Calculated properties

[GGA-PBEsol] SrHOBr (P63mc): directionally averaged hole effective mass (harmonic mean) = 1.238 m_e, GH = 14.64 GPa, Hill Young's modulus EH = 38.81 GPa, elastic stiffness constant C11 = 64.83 GPa, elastic stiffness constant C12 = 30.52 GPa
[HLE17] CdMg2Te4Zn (No. 8), uniaxial [001] strain of -0.5%: directionally averaged hole effective mass (harmonic mean) = 0.482 m_e
[GGA-PBEsol] MoO9Pb3Y2 (No. 164) (remark: doubtful): directionally averaged hole effective mass (harmonic mean) = 1.810 m_e
[GGA-PBEsol] Sr2SbI (R-3m): directionally averaged hole effective mass (harmonic mean) = 0.461 m_e, GH = 14.42 GPa, Hill Young's modulus EH = 36.14 GPa, elastic stiffness constant C11 = 48.25 GPa, elastic stiffness constant C12 = 15.61 GPa
[GGA-PBEsol] Ca2ZrTiO6 (P4/mmm) (remark: doubtful): directionally averaged hole effective mass (harmonic mean) = 1.446 m_e
[rev-vdW-DF2] SiSSe (P21/c) (remark: doubtful): directionally averaged hole effective mass (harmonic mean) = 1.919 m_e
[GGA-PBEsol] MgCd2Zn4Te7 (R3m), at 1 GPa: directionally averaged hole effective mass (harmonic mean) = 0.242 m_e
[N12] cubic CaO3Si perovskite, at 9 GPa: directionally averaged hole effective mass (harmonic mean) = 0.898 m_e
[GGA-PBEsol] Ag2Al2S3Te (No. 5), uniaxial [001] strain of -0.8% (remark: doubtful): directionally averaged hole effective mass (harmonic mean) = 0.423 m_e
[mTASK] C3In2N6 (No. 12) (remark: doubtful): directionally averaged hole effective mass (harmonic mean) = 3.181 m_e
[TASK] Bi2Na2O2SSe (No. 99): directionally averaged hole effective mass (harmonic mean) = 0.801 m_e
[r2SCAN+rVV10] alpha-SeSn (No. 62), uniaxial [001] strain of +0.75%: directionally averaged hole effective mass (harmonic mean) = 0.326 m_e, strain energy per atom = 0.071 meV atom⁻¹, stress along the uniaxial loading direction (positive for tension) = 0.124 GPa [expt.: unstrained SeSn (orthorhombic Pnma (layered, black-phosphorus-like)): hole mass 0.2 m_e (Shubnikov-de Haas oscillations)]
[GLLB-SC] CdSeSnTe (No. 186): directionally averaged hole effective mass (harmonic mean) = 0.314 m_e
[r2SCAN+D3(BJ)] C4H10N12O8 (No. 15), at 1.5 GPa (remark: doubtful: the k-points may have missed a band edge, or a crossing of bands): directionally averaged hole effective mass (harmonic mean) = 2.178 m_e
[vdW-DF] LiNaO2Zn (No. 156), uniaxial [0001] strain of -3.6%: directionally averaged hole effective mass (harmonic mean) = 1.183 m_e, strain energy per atom = 4.947 meV atom⁻¹, stress along the uniaxial loading direction (positive for tension) = -3.720 GPa
[r²SCAN] AsO8Sc2V (No. 38), using the Sc2NbVO8 cell parameters: directionally averaged hole effective mass (harmonic mean) = 2.110 m_e
[LDA] CCsFO3Sr (No. 187) (remark: doubtful): directionally averaged hole effective mass (harmonic mean) = 2.041 m_e
[GGA-PBEsol] Mg3O8P2 (No. 64), using the Mg3V2O8 cell parameters (remark: doubtful): directionally averaged hole effective mass (harmonic mean) = 2.906 m_e
[r²SCAN] As2Mg2O7 (No. 2), using the Mg2V2O7 cell parameters: directionally averaged hole effective mass (harmonic mean) = 4.774 m_e
[BLYP] CaHfN2 (No. 59): directionally averaged hole effective mass (harmonic mean) = 0.619 m_e, GH = 28.98 GPa, Hill Young's modulus EH = 80.24 GPa, Voigt-Reuss-Hill Poisson ratio ν_VRH = 0.384, longitudinal wave speed cL in a polycrystal = 4.977 km/s
[GGA-PBEsol] Cu2O2Sr (No. 141), +1% isotropic strain within the (100) plane: directionally averaged hole effective mass (harmonic mean) = 0.715 m_e, strain energy per atom = 1.444 meV atom⁻¹, ⟨σ∥⟩ (tension positive) = 1.730 GPa
[HSE] C12H36Cl12O6S6Tc3 (No. 2), at 3 GPa (remark: doubtful): directionally averaged hole effective mass (harmonic mean) = 4.209 m_e
[BEEF-vdW] AgAlMg2Te4 (No. 121), -0.5% isotropic strain within the (100) plane: directionally averaged hole effective mass (harmonic mean) = 0.429 m_e, strain energy per atom = 0.143 meV atom⁻¹, ⟨σ∥⟩ (tension positive) = -0.203 GPa
[WC] orthorhombic Sr2Ge (Pnma), on the lattice of Sr2Si: directionally averaged hole effective mass (harmonic mean) = 0.191 m_e
[AM05] Cd3HgS4 (Amm2), +1.5% biaxial strain in the (010) plane: directionally averaged hole effective mass (harmonic mean) = 0.333 m_e, strain energy per atom = 2.909 meV atom⁻¹, ⟨σ∥⟩ (tension positive) = 1.172 GPa
[r²SCAN] Ba2Cd4GeO14Si3 (No. 6) (remark: doubtful): directionally averaged hole effective mass (harmonic mean) = 3.914 m_e
[HSE] GeLi2Se4Sn (No. 8) (remark: doubtful): directionally averaged hole effective mass (harmonic mean) = 0.415 m_e
[r2SCAN+D3(BJ)] ethylene glycol (C2H6O2): directionally averaged hole effective mass (harmonic mean) = 5.192 m_e
[LDA] Mo3WO12 (Cm) (remark: doubtful): directionally averaged hole effective mass (harmonic mean) = 1.664 m_e
[r²SCAN] Cl5RbZn2 (No. 5) (remark: doubtful): directionally averaged hole effective mass (harmonic mean) = 1.755 m_e
[optB88-vdW] C28H10F8Te4 (No. 14) (remark: doubtful): directionally averaged hole effective mass (harmonic mean) = 1.934 m_e
[GGA-PBEsol] Bi6O8S (No. 148) (remark: doubtful): directionally averaged hole effective mass (harmonic mean) = 1.760 m_e